Calculated properties

tetragonal CdGeS2 (I4/mcm, tetragonal), +1.2% (001) biaxial strain
functional: optB88-vdW
atomic volume: 27.0 Å3/atom

α-PbO2-type titanium(IV) oxide, uniaxial strain ∥ [010]: +2%
functional: GFN1-xTB (tight binding)
atomic volume: 9.2 Å3/atom
measured: unstrained TiO2 (P42/mnm): volume 10.38 Å³/atom (diffraction)

tetragonal Cs2AgSbI6 (caesium silver antimony iodide) (P4/mmm, tetragonal), uniaxial strain ∥ [110]: -1.5%
functional: MACE-MPA-0 (machine-learned potential)
atomic volume: 45.7 Å3/atom

ZrCoBi (F-43m), +4.5% biaxial strain in the (110) plane
functional: GGA-PBE
atomic volume: 21.1 Å3/atom